Computed values

With r2SCAN shifted to the HSE06 gap, we obtain for Ca3Si9B36C (space group No. 160) a zero-frequency electronic refractive index of 2.90, an ε_inf of 8.43, a n(589 nm) of 3.10, a Δn (long-wavelength limit) of 0.057, a birefringence (λ = 589 nm) of 0.081 and a direct optical absorption onset E_onset at 1 μm⁻¹ of 3.02 eV.

With r2SCAN+rVV10 shifted to the HSE06 gap, we obtain for GaTeF (space group Pm) a zero-frequency electronic refractive index of 2.47, an ε_inf of 6.12, a n(589 nm) of 2.67, a Δn (long-wavelength limit) of 0.452, a birefringence (λ = 589 nm) of 0.589 and an Abbe's number of 9.5.

With r2SCAN+rVV10 shifted to the HSE06 gap, we obtain for C15H17FN2O2 (space group P-1) a zero-frequency electronic refractive index of 1.75, an ε_inf of 3.07, a n(589 nm) of 1.80, a Δn (long-wavelength limit) of 0.316, a birefringence (λ = 589 nm) of 0.371 and an Abbe's number of 19.

With r2SCAN shifted to the HSE06 gap, we obtain for bismuth oxide (Bi2O3) (space group No. 137) a zero-frequency electronic refractive index of 2.37, an ε_inf of 5.63, a n(589 nm) of 2.50, a Δn (long-wavelength limit) of 0.011, a birefringence (λ = 589 nm) of 0.016 and a direct optical absorption onset E_onset at 1 μm⁻¹ of 2.79 eV. In the lab, Bi2O3 (P21/c) shows a refractive index of 2.45 (at 589 nm).

With r2SCAN+rVV10 shifted to the HSE06 gap, we obtain for Gd2GeCl2 (space group No. 164) a zero-frequency electronic refractive index of 3.47, an ε_inf of 12.0, a n(589 nm) of 2.48, a Δn (long-wavelength limit) of 1.081, a birefringence (λ = 589 nm) of 1.234 and a direct optical absorption onset E_onset at 1 μm⁻¹ of 0.81 eV.

With r2SCAN+U+rVV10 shifted to the HSE06 gap, we obtain for KCdCrCl6 (space group P-31c) a zero-frequency electronic refractive index of 1.76, an ε_inf of 3.09, a n(589 nm) of 1.79, a Δn (long-wavelength limit) of 0.030, a birefringence (λ = 589 nm) of 0.034 and an Abbe's number of 29.

With r2SCAN+rVV10 shifted to the HSE06 gap, we obtain for C7H7IO (space group Pca21) a zero-frequency electronic refractive index of 1.80, an ε_inf of 3.26, a n(589 nm) of 1.85, a Δn (long-wavelength limit) of 0.318, a birefringence (λ = 589 nm) of 0.356 and an Abbe's number of 23.

Calculations on 4H-aluminum nitride (space group No. 186) with r2SCAN shifted to the HSE06 gap yield a zero-frequency electronic refractive index of 2.00, an ε_inf of 4.01, a n(589 nm) of 2.04, a Δn (long-wavelength limit) of 0.020, a birefringence (λ = 589 nm) of 0.022 and an Abbe's number of 43. Experiment gives AlN (phase not stated) a refractive index of 2.2 (visible light). Experiment gives AlN (zinc blende, F-43m) an electronic permittivity of 4.2.

With r2SCAN+rVV10 shifted to the HSE06 gap, we obtain for Rb2NbNiS4 (space group Fddd) a zero-frequency electronic refractive index of 2.09, an ε_inf of 4.38, a n(589 nm) of 2.19, a Δn (long-wavelength limit) of 0.299, a birefringence (λ = 589 nm) of 0.363 and a direct optical absorption onset E_onset at 1 μm⁻¹ of 2.68 eV.

Calculations on Ba4YRu3O12 (space group No. 8) with r2SCAN shifted to the HSE06 gap yield a zero-frequency electronic refractive index of 2.50, an ε_inf of 6.23, a n(589 nm) of 3.36, a Δn (long-wavelength limit) of 0.630, a birefringence (λ = 589 nm) of 1.989 and a direct optical absorption onset E_onset at 1 μm⁻¹ of 1.74 eV.

Calculations on RbTiNbO5 (space group Pnma) with r2SCAN shifted to the HSE06 gap yield a zero-frequency electronic refractive index of 2.01, an ε_inf of 4.05, a n(589 nm) of 2.07, a Δn (long-wavelength limit) of 0.092, a birefringence (λ = 589 nm) of 0.101 and an Abbe's number of 26.

With r2SCAN shifted to the HSE06 gap, we obtain for Na5NbO5 (space group No. 15) a zero-frequency electronic refractive index of 1.72, an ε_inf of 2.96, a n(589 nm) of 1.76, a Δn (long-wavelength limit) of 0.054, a birefringence (λ = 589 nm) of 0.066 and an Abbe's number of 29.

Calculations on Sc3Al5O12 (space group Ia-3d) with r2SCAN shifted to the HSE06 gap yield a zero-frequency electronic refractive index of 1.85, an ε_inf of 3.41, a n(589 nm) of 1.87, an Abbe's number of 50, a direct optical absorption onset E_onset at 1 μm⁻¹ of 6.19 eV and a computed absorption edge offset above Eg of 0.34 eV.

Calculations on BaSr2Cr2O8 (space group No. 5) with r2SCAN+U shifted to the HSE06 gap yield a zero-frequency electronic refractive index of 2.05, an ε_inf of 4.19, a n(589 nm) of 2.28, a Δn (long-wavelength limit) of 0.086, a birefringence (λ = 589 nm) of 0.194 and a direct optical absorption onset E_onset at 1 μm⁻¹ of 2.30 eV.

With r2SCAN+rVV10 shifted to the HSE06 gap, we obtain for TlAgTeO3 (space group No. 45) a zero-frequency electronic refractive index of 2.30, an ε_inf of 5.31, a n(589 nm) of 2.43, a Δn (long-wavelength limit) of 0.048, a birefringence (λ = 589 nm) of 0.062 and an Abbe's number of 13.

Calculations on cupric oxide (CuO) (space group No. 131) with r2SCAN shifted to the HSE06 gap yield a zero-frequency electronic refractive index of 2.52, an ε_inf of 6.35, a n(589 nm) of 2.76, a Δn (long-wavelength limit) of 0.326, a birefringence (λ = 589 nm) of 0.404 and an Abbe's number of 6.8. Experiment gives CuO (C2/c) a refractive index of 2.7 (at 632.8 nm) and an electronic permittivity of 6.45 (polycrystal, ellipsometry). Experiment gives CuO (tenorite, C2/c) a size of the birefringence of 0.54 (single crystal).

With r2SCAN shifted to the HSE06 gap, we obtain for Ba3Sr3PuO8 (space group R-3m) a zero-frequency electronic refractive index of 1.82, an ε_inf of 3.32, a n(589 nm) of 1.85, a Δn (long-wavelength limit) of 0.040, a birefringence (λ = 589 nm) of 0.050 and an Abbe's number of 33.

With r2SCAN+rVV10 shifted to the HSE06 gap, we obtain for Cs2Pb2BrCl5 (space group No. 38) a zero-frequency electronic refractive index of 1.93, an ε_inf of 3.73, a n(589 nm) of 2.02, a Δn (long-wavelength limit) of 0.058, a birefringence (λ = 589 nm) of 0.082 and an Abbe's number of 12.

With r2SCAN+rVV10 shifted to the HSE06 gap, we obtain for Na3BaSr2BiAs2 (space group No. 38) a zero-frequency electronic refractive index of 2.93, an ε_inf of 8.56, a n(589 nm) of 3.67, a Δn (long-wavelength limit) of 0.038, a birefringence (λ = 589 nm) of 0.450 and a direct optical absorption onset E_onset at 1 μm⁻¹ of 1.50 eV.

Calculations on MgNiGa4O8 (space group No. 160) with r2SCAN+U shifted to the HSE06 gap yield a zero-frequency electronic refractive index of 1.88, an ε_inf of 3.52, a n(589 nm) of 1.91, a Δn (long-wavelength limit) of 0.000, a birefringence (λ = 589 nm) of 0.002 and an Abbe's number of 41.

Calculations on Lu2MgFeO6 (space group P-1) with r2SCAN+U shifted to the HSE06 gap yield a zero-frequency electronic refractive index of 2.25, an ε_inf of 5.05, a n(589 nm) of 2.41, a Δn (long-wavelength limit) of 0.293, a birefringence (λ = 589 nm) of 0.429 and a direct optical absorption onset E_onset at 1 μm⁻¹ of 2.93 eV.

With r2SCAN+rVV10 shifted to the HSE06 gap, we obtain for Tl3NbSe3S (space group No. 160) a zero-frequency electronic refractive index of 2.80, an ε_inf of 7.86, a n(589 nm) of 3.15, a Δn (long-wavelength limit) of 0.009, a birefringence (λ = 589 nm) of 0.010 and a direct optical absorption onset E_onset at 1 μm⁻¹ of 2.53 eV.

Calculations on K2ScPuO4 (space group No. 10) with r2SCAN shifted to the HSE06 gap yield a zero-frequency electronic refractive index of 2.00, an ε_inf of 3.98, a n(589 nm) of 2.14, a Δn (long-wavelength limit) of 0.204, a birefringence (λ = 589 nm) of 0.335 and a direct optical absorption onset E_onset at 1 μm⁻¹ of 2.40 eV.

Calculations on FeU2Se5 (space group No. 15) with r2SCAN shifted to the HSE06 gap yield a zero-frequency electronic refractive index of 3.51, an ε_inf of 12.3, a n(589 nm) of 3.30, a Δn (long-wavelength limit) of 0.497, a birefringence (λ = 589 nm) of 0.855 and a direct optical absorption onset E_onset at 1 μm⁻¹ of 1.26 eV.